Simulation summary

1. SrLi2I4 [C2/m, #12], at the lattice parameters of Li2CaI4: evGW0@r2SCAN computed electronic band gap 6.53 eV
2. InGaBP3 [P3m1]: DFT-PBEsol (remark: doubtful: the gap is so narrow that the bands may be inverted) electron effective mass 0.14 m_0
3. NiCu2Zn3 [P4/mmm]: DFT-r2SCAN volume per atom 12.2 A^3/atom
4. Al3MoSc2 [R-3m, #166]: DFT-r2SCAN unit-cell parameter a 5.355 Å, unit-cell parameter c 13.08 Å, ρ_calc 4.093 g/cc, mean NN distance 2.809 Å
5. InBi2Te2Se2Cl [Cm, #8]: SCAN0 computed electronic band gap 1.64 eV
6. HfZrCr2Mo2 [Imm2]: DFT-r2SCAN volume per atom 16.5 A^3/atom
7. MnCrTa2 [P4/mmm, #123]: SCAN density of states N(E) averaged over approximately EF ± 0.2 eV 0.770 states/eV per atom, average electron speed at the Fermi level 3.966 10⁵ m/s
8. Hg2GePbBi4 [I-4, #82]: r2SCAN+SOC computed electronic band gap 0.00 eV
9. IrCu2Al [I4/mmm], on the lattice of NiCu2Al: DFT-r2SCAN density of states N(E) averaged over approximately EF ± 0.2 eV 0.438 states/eV per atom, average electron speed at the Fermi level 5.866 10⁵ m/s, free-carrier plasma energy averaged over all directions 6.324 eV, Drude ħω_p (ab-plane component) 6.060 eV, c-axis Drude plasma frequency 6.821 eV, product of resistivity and electron mean free path, averaged over directions 8.346 10⁻¹⁶ Ω m²
10. Al5CuO8 [F-43m, #216]: DFT-r2SCAN largest normal-mode wavenumber at the simulation cell's Brillouin-zone center 824.6 cm⁻¹
11. AgZnCl3 [Cmc21]: rVV10 electron effective mass 0.33 m_0
12. InRh2Li [Fm-3m, #225]: DFT-HSE06 min. optical phonon freq. at Γ (imag. as negative) 165.4 cm⁻¹
13. BeZn3N2O [P4/mmm, #123]: SevenNet-0 (machine-learned potential) enthalpy of formation -0.47 eV per atom
14. GaPt2Sr2Ge [P4mm, #99]: DFT-PBEsol volume per atom 23.4 A^3/atom
15. Hg4Cd3ZnMg4 [P-43m, #215]: DFT-r2SCAN computed electronic band gap 0.00 eV
16. Cd2Pb3S5 [R-3m, #166]: rev-vdW-DF2 (remark: doubtful) electron effective mass 0.19 m_0
17. Zr2MgGe [P4/mmm, #123]: SG4 density of states N(E) averaged over approximately EF ± 0.2 eV 0.822 states/eV per atom, average electron speed at the Fermi level 3.780 10⁵ m/s
18. PbS [P2_1/m, #11], at 6 GPa: DFT-PBEsol min. optical phonon freq. at Γ (imag. as negative) 34.39 cm⁻¹
19. scheelite-type MoBaO4 [I4_1/a, #88], uniaxial strain ε = +0.8% along [100]: DFT-HSE06 computed minimum vertical band gap 5.582 eV; vs measured: unstrained MoBaO4 (I41/a): band gap = 4.43 eV (Urbach fit of absorption edge)
20. Zr4Ge2CN [P-3m1, #164]: r2SCAN+SOC density of states N(E) averaged over approximately EF ± 0.2 eV 0.371 states/eV per atom
21. Pd2Fe2ScZr3 [I4mm, #107]: PET-OMat-S (machine-learned potential) (remark: doubtful: it relaxed to a cell whose proportions differ from the given one's by over 8%) GH 35.95 GPa, modulus of elasticity (Hill average) 98.26 GPa, largest normal-mode wavenumber at the simulation cell's Brillouin-zone center 240.4 cm⁻¹, excess enthalpy over a mechanical mixture of P4/mmm Zr2FePd and P4/mmm Sc2FePd -7.848 meV/atom, VRH Poisson's ratio 0.366, polycrystalline longitudinal sound velocity 4.680 km/s
22. CoLa2Ba [R3m, #160]: DFT-HSE06 volume per atom 37.9 A^3/atom
23. ZnCoFe2 [P4mm, #99]: RPA@PBEsol (remark: doubtful: it includes the strain energy of another functional's geometry) enthalpy of formation -0.03 eV per atom
24. B2 NiMn [Pm-3m], -1.6% uniaxial strain along [110]: PET-OMat-S (machine-learned potential) min. optical phonon freq. at Γ (imag. as negative) 238.5 cm⁻¹